DFT results

Q: What does DFT (PBEsol) give for Mg<sub>3</sub>Zn<sub>3</sub>S<sub>5</sub>Se in P3m1, trigonal?
A: The volume is 21.4 Å³/atom.

Task: estimate the GW (G₀W₀@PBE) result for stishovite (silica) in P4<sub>2</sub>/mnm, tetragonal (-3% strain applied along the [100] axis).
Answer: calculated band gap 8.13 eV
Measurements on unstrained SiO2 (P42/mnm) find an optical gap of 8.75 eV (single crystal, 290 K, optical absorption threshold).

Q: What does PBE+D3(BJ) give for MoVS<sub>4</sub> in P-3m1, trigonal (+1% strain applied along the [1-100] axis)?
A: The density of states within about 0.4 eV of the Fermi level is 0.272 states/eV per atom, the spin polarisation near the Fermi level is -19.29 %, the largest spin moment on one atom is 0.729 μB, the energy relative to the unstrained cell is 0.911 meV/atom and the uniaxial stress, positive in tension is 1.898 GPa.

Q: What does RPBE give for Na<sub>2</sub>TeO<sub>3</sub> (sodium tellurite) in Pma2, orthorhombic (-0.75% strain applied along the [100] axis)?
A: The hole mass (harmonic mean over directions) is 1.905 m_e.

Q: What does DFT (LDA) give for orthorhombic perovskite barium titanate?
A: The electron effective mass is 0.81 m_e.
Experimentally, BaTiO3 (P4mm) has an electron mass of 6.5 m_e (n-type).

Q: What does DFT (PBEsol) give for CaPbZr<sub>2</sub>O<sub>6</sub> in Pmm2, orthorhombic?
A: The electron effective mass is 0.63 m_e.

Task: estimate the DFT (PBEsol) result for TaWO<sub>4</sub> in P-6m2, hexagonal.
Answer: density of states within about 0.2 eV of the Fermi level 0.491 states/eV per atom

Q: What does MACE-MPA-0 (machine-learned potential) give for a free-standing 2D crystal of PtTe<sub>2</sub> (platinum ditelluride) (remark: without LO-TO splitting)?
A: The highest zone-center phonon is 166 cm-1.

Task: estimate the PBE+D4 result for AgLiClBr in P3m1, trigonal (remark: without LO-TO splitting).
Answer: highest zone-center phonon 242 cm-1

Q: What does DFT (PBEsol) give for Ga2PAs in P3m1?
A: The lattice constant a is 3.909 Å, the lattice constant c is 6.446 Å, the density is 4.777 g/cm³ and the mean distance to the nearest neighbour is 2.381 Å.

Task: estimate the DFT (PBEsol) result for SrTaTe<sub>3</sub> in P6<sub>3</sub>/mmc, hexagonal.
Answer: formation energy -0.68 eV/atom

Task: estimate the DFT (PBEsol) result for MoN in P63/mmc (+3% shear strain between [11-20] and [1-100]).
Answer: density of states within about 0.2 eV of the Fermi level 0.386 states/eV per atom, energy relative to the unstrained cell 6.088 meV/atom and shear stress 6.350 GPa

Task: estimate the hybrid DFT (HSE06) result for SnGeTe<sub>2</sub> in Cm, monoclinic.
Answer: calculated band gap 0.50 eV

Q: What does DFT (PBEsol) give for ScAl<sub>3</sub>N<sub>4</sub> in Pm-3m, cubic (+3% strain applied along the [110] axis)?
A: The volume is 9.4 Å³/atom.

Q: What does rev-vdW-DF2 give for In2B2N3P in P-6m2?
A: The formation energy is 1.81 eV/atom.

Task: estimate the DFT (PBE) result for NaLiSbNbS<sub>6</sub> in R3, rhombohedral (+1.5% strain applied along the [0001] axis).
Answer: volume 25.8 Å³/atom

Task: estimate the PET-OMat-S+D3(BJ) (machine-learned potential) result for Hg<sub>5</sub>SeTe<sub>4</sub> in Cm, monoclinic ((001) biaxial strain, ε = -0.5%).
Answer: energy relative to the unstrained cell 0.218 meV/atom and mean in-plane stress, positive in tension -0.212 GPa

Q: What does SevenNet-l3i5 (machine-learned potential) give for CoPtNi<sub>2</sub> in Pmmm, orthorhombic?
A: The lowest optical phonon at the zone centre (negative if imaginary) is 106.0 cm⁻¹.

Q: What does hybrid DFT (HSE06) give for PbGe4SiN8 in C2/m?
A: The calculated band gap is 1.64 eV.

Task: estimate the DFT (PBEsol) result for FeNiB in Ima2, orthorhombic.
Answer: longest distance from Fe to its first shell of neighbours 2.684 Å

Task: estimate the DFT (PBE) result for dhcp Al in P63/mmc.
Answer: lowest optical phonon at the zone centre (negative if imaginary) 80.21 cm⁻¹

Task: estimate the LAK result for WNbO4 in P21/c (remark: doubtful: it includes the strain energy of another functional's geometry).
Answer: formation energy -2.42 eV/atom

Task: estimate the MS2 result for orthorhombic magnesium germanium nitride in Pna2<sub>1</sub>, orthorhombic.
Answer: hole mass (harmonic mean over directions) 0.560 m_e

Task: estimate the DFT (PBEsol) result for AuCuIn<sub>2</sub>Sn<sub>6</sub> in C2, monoclinic.
Answer: lattice constant a 6.486 Å, lattice constant b 11.69 Å, lattice constant c 6.289 Å, density 8.377 g/cm³, mean distance to the nearest neighbour 2.757 Å and β of the conventional cell 91.71 °

Task: estimate the DFT (PBE) result for CrZnSe<sub>2</sub> in P3m1, trigonal.
Answer: density of states within about 0.2 eV of the Fermi level 0.390 states/eV per atom, mean Fermi velocity 3.017 10⁵ m/s, spin polarisation near the Fermi level 100 % and largest spin moment on one atom 4.142 μB

Q: What does DFT (r2SCAN) give for Ca<sub>3</sub>Cd<sub>8</sub> in Im-3m, cubic (cell parameters taken from Ca<sub>3</sub>Au<sub>8</sub>)?
A: The mean distance to the nearest neighbour is 2.933 Å and the mean distance from the Cd site to its first shell of neighbours is 3.039 Å.

Task: estimate the HSE06@PBE result for a free-standing 2D crystal of Ba<sub>2</sub>SnGeTe<sub>4</sub> (remark: doubtful).
Answer: ionization potential 3.62 eV

Task: estimate the SevenNet-l3i5 (machine-learned potential) result for Sr<sub>2</sub>HfPbO<sub>6</sub> in Fm-3m, cubic.
Answer: longitudinal speed of sound in a polycrystal 5.494 km/s, transverse speed of sound in a polycrystal 3.014 km/s and elastic Debye temperature 406.5 K

Task: estimate the DFT (PBEsol) result for KCuO in I4/mmm (on the lattice of RbCuO) (remark: doubtful).
Answer: hole mass (harmonic mean over directions) 4.743 m_e

Q: What does DFT (PBE) give for NaLaTi<sub>2</sub>O<sub>6</sub> (sodium lanthanum titanate) in P4/mmm, tetragonal (remark: doubtful)?
A: The hole mass (harmonic mean over directions) is 1.276 m_e.

Q: What does PET-OMat-S (machine-learned potential) give for half-Heusler LiMgBi?
A: The volume is 26.7 Å³/atom.

Task: estimate the TPSS result for a free-standing 2D crystal of W<sub>2</sub>S<sub>3</sub>Se (isotropic in-plane strain of +0.75%) (remark: doubtful).
Answer: ionization potential 5.40 eV